Calculated properties

With WC, we obtain for TiMn2S4 (space group Cm) (-0.8% biaxial strain in the (001) plane) a net magnetization of 1.25 μB/atom.
Calculations on PdU2C2 (space group I4/mmm) with PBEsol yield an elastic modulus C13 of 128.3 GPa, an elastic modulus C33 of 276.6 GPa, an elastic modulus C44 of 44.87 GPa, a highest spin moment of any atom of 0.922 Bohr magnetons, a Poisson's ratio (Hill) of 0.380 and a polycrystalline longitudinal sound velocity of 4.132 km s⁻¹.
Calculations on SrSiNbVO8 (space group P3) with PBEsol (remark: doubtful) yield an effective mass of electrons of 4.05 mₑ.
With LDA, we obtain for GaSc2F9 (space group P-3m1) (remark: doubtful) a hole conductivity effective mass (directional harmonic mean) of 3.013 mₑ.
With rev-vdW-DF2, we obtain for Hf2TeOH2Br2 (space group Pm) an optical absorption threshold at 10 per micron of 1.976 eV, a reflectance at 589 nm of 27.46 %, a refractive index at 589 nm of 3.029, an extinction coefficient κ (λ = 589 nm) of 0.686, a refractive index at 193 nm of 1.868 and an extinction coefficient κ (λ = 193 nm) of 1.723.
With r2SCAN, we obtain for LaCu2NaP2 (space group P-3m1) a N(E) within ~0.2 eV of EF of 0.109 states/eV per atom.
Calculations on WVTa2N4 (space group P3m1) (-2.4% biaxial strain in the (0001) plane) with r2SCAN+rVV10 yield a calculated band gap Eg of 0.00 eV.
Calculations on CaAl2Bi2 (space group R-3m) with r2SCAN yield a crystal density of 5.594 g cm⁻³, an average nearest-neighbor distance ⟨dNN⟩ of 2.796 angstrom, a lattice parameter a of 4.423 angstrom, a c-axis lattice parameter of 26.91 angstrom and a mean distance between the bismuth site and the 3 closest atoms of 2.795 angstrom.
Calculations on BaLi2SiO4 (space group I-42m) (+2% biaxial strain in the (100) plane) with TASK yield an effective mass of electrons of 0.79 mₑ.
With HSE06, we obtain for Zn4Ir3 (space group R-3m) an atomic volume of 14.9 Å3/atom.
With r2SCAN+D3(BJ), we obtain for C2H6Br5SeTa (space group Cmc2_1) (+1.6% biaxial strain in the (100) plane) a maximum first-shell H–neighbour separation r_max of 1.088 angstrom and a strain component in the direction normal to (100) of -0.578 %.
With r2SCAN+D3(BJ), we obtain for N (space group Immm) (at 4.5 GPa) (remark: doubtful) a hole conductivity effective mass (directional harmonic mean) of 3.008 mₑ.
Calculations on chalcopyrite-type SnZnP2 (+2% biaxial strain in the (001) plane) with PBEsol yield a median energy of optical excitations of 3.636 eV, an energy relative to the unstrained structure of 5.652 meV per atom and an average of the two in-plane principal stresses (tension taken as positive) of 2.040 GPa.
Calculations on GaAlNAs (space group Pmm2) (Pmm2 order with 44% unlike pairs) with LDA yield a N(E) within ~0.4 eV of EF of 0.140 states/eV per atom.
Calculations on CdHf3C2 (space group P6_3/mmc) with PET-MAD-S 1.6 (machine-learned potential) yield a softest optical mode frequency at q = 0 (negative if unstable) of 24.87 cm⁻¹.
Calculations on orthorhombic perovskite TiBaO3 (+4.5% shear strain between [010] and [100]) with PBEsol yield an energy relative to the unstrained structure of 9.665 meV per atom and a shear stress σs of 5.424 GPa.
Calculations on ordered Ga2CS0.5Se0.5 (space group I-4) (on the lattice of Al4C2SSe) with M06-SX yield an effective mass of electrons of 0.30 mₑ.
Calculations on V4Mo3Rh (space group P4/mmm) with TPSS yield a N(E) within ~0.2 eV of EF of 0.930 states/eV per atom.
When unstrained V2WO6 (P42/mnm) is measured, the volume is 10.54 Å³/atom (diffraction). With PBEsol, we obtain for trirutile V2WO6 (-1.5% uniaxial strain along [100]) an atomic volume of 10.2 Å3/atom.
With BEEF-vdW, we obtain for AuAgRb2Cl5F (space group Fmm2) a calculated band gap Eg of 1.03 eV.
Calculations on Ru2CuIr2Co2 (space group Pm) with r2SCAN yield an E_form of 0.16 eV per atom.
Calculations on ordered FeS0.25Te0.75 (space group P4mm) (+3% biaxial strain in the (001) plane) with HSE06 yield a highest spin moment of any atom of 3.022 Bohr magnetons.
Calculations on ordered CdAl0.5In1.5S4 (space group R-3m) with r2SCAN (remark: doubtful) yield a hole conductivity effective mass (directional harmonic mean) of 1.238 mₑ.
Calculations on Ni2Cu2RhTa (space group Imm2) with r2SCAN yield an atomic volume of 12.2 Å3/atom.
With PBEsol, we obtain for Al2GaAs3 (space group P3m1) (on the lattice of GaAl2P3) a calculated band gap Eg of 1.07 eV.
With PBEsol, we obtain for Na2PtF6 (space group P-3m1) (remark: doubtful) a low-frequency dielectric constant of 25.1.
With HSE06, we obtain for CdPb4Te5 (space group P-6m2) a calculated minimum direct energy gap of 1.108 eV.
Calculations on AlAuTi (space group P6_3/mmc) (-0.75% biaxial strain in the (10-10) plane) with MS-PBEl yield a N(E) within ~0.2 eV of EF of 0.845 states/eV per atom, an energy relative to the unstrained structure of 1.408 meV per atom and an average of the two in-plane principal stresses (tension taken as positive) of -1.851 GPa.
Calculations on Pb2SnZn3As3Sb3 (space group Cm) with PET-MAD-S 1.6 (machine-learned potential) yield an arithmetic mean of the Voigt and Reuss shear moduli of 23.56 GPa, a Hill-averaged Young's modulus of 60.34 GPa, a Poisson's ratio (Hill) of 0.281, a polycrystalline longitudinal sound velocity of 3.503 km s⁻¹, a polycrystalline transverse sound velocity of 1.935 km s⁻¹ and an elastic Debye temperature θD of 208.9 K.
With r2SCAN, we obtain for Hf2VSn (space group P4/mmm) an E_form of -0.17 eV per atom.
Calculations on ordered Cd0.5Zn0.5O (space group P3m1) (+1% uniaxial strain along [1-100]) with HSE06 yield a calculated minimum direct energy gap of 1.285 eV.
Calculations on ordered W1.5Mo0.5Si (space group Fmm2) (-1% uniaxial strain along [100]) with CHGNet 0.3.0 (machine-learned potential) yield an atomic volume of 14.6 Å3/atom.